Computed values

At the PET-OMat-S+D3(BJ) (machine-learned potential) level, trigonal Zn2Cl3Br (space group P3m1) shows a ΔH_f of -1.3 eV atom⁻¹.

At the PBEsol level, monoclinic Pd4GeSi3 (space group Pm) shows an average DOS within approximately ±0.2 eV of the Fermi level of 0.280 states/eV per atom.

According to PBEsol, tetragonal ZnCoCs6Cl10 (space group I-42m) (-2.4% uniaxial strain along [110], other dimensions held) has an average distance from each atom to its closest neighbor of 2.751 Å, a shortest Cl–X distance (X in the first shell) of 2.216 Å and a largest Cl–ligand distance in the first coordination shell of 3.572 Å.

At the PBE+D3(BJ) level, GeSSe (space group Cc) (remark: doubtful: it includes the strain energy of another functional's geometry) shows an energy relative to the I212121 ordering of -0.136 meV per atom.

According to optB88-vdW, GeS2 (space group I-42d) (remark: doubtful: it relaxed to a cell whose proportions differ from the given one's by over 8%; without LO-TO splitting) has a highest Γ-point phonon frequency of 377 1/cm.

According to B3LYP, cubic Tl3PBr6 (space group Fm-3m) has a calculated energy gap of 1.6 eV.

At the PBEsol level, GeSi2C2Sn (space group Imm2) shows an average DOS within approximately ±0.2 eV of the Fermi level of 0.257 states/eV per atom.

According to MACE-MPA-0 (machine-learned potential), trigonal Al2Ga4PAs5 (space group P3m1) (remark: without LO-TO splitting) has a highest Γ-point phonon frequency of 346 1/cm.

According to PET-OMAD-S (machine-learned potential), orthorhombic GaCuSe2 (space group Pmn21) has an atomic volume of 22 Å3/atom. Measurements on GaCuSe2 (I-42d) find a volume of 21.76 Å³/atom (293 K, diffraction).

According to r2SCAN, monoclinic ZrGeSi2O8 (space group C2/m) (+1.6% biaxial strain in the (001) plane) has a largest Ge–ligand distance in the first coordination shell of 1.945 Å and a relative change in the (001) interplanar spacing of -1.574 %.

At the PET-OMAD-S (machine-learned potential) level, rhombohedral GeSi7 (space group R3m) (-4.5% biaxial strain in the (0001) plane) shows an atomic volume of 19 Å3/atom.

According to PBEsol, tetragonal NiZrSi2 (space group P4/mmm) has a D_calc of 6.045 g/cm³, an average distance from each atom to its closest neighbor of 2.695 Å, a lattice constant a of 3.902 Å, a c of 3.718 Å and a ⟨d_NN⟩ (Zr site, 12-fold coordination) of 2.716 Å.

According to PBE, RuSi2 (space group Fm-3m) has an atomic volume of 15 Å3/atom.

According to MS2, cubic Pb3Sr (space group Pm-3m) (remark: doubtful: it includes the strain energy of another functional's geometry) has a ΔH_f of -0.4 eV atom⁻¹.

At the PW91 level, trigonal Al2PAs (space group P3m1) (-3% uniaxial strain along [0001], other dimensions held) shows a calculated minimum vertical band gap of 1.795 eV.

According to PET-OMAD-S (machine-learned potential), tetragonal PbTiSr2O6 (space group P4/mmm) (at 5 GPa) has an atomic volume of 13 Å3/atom.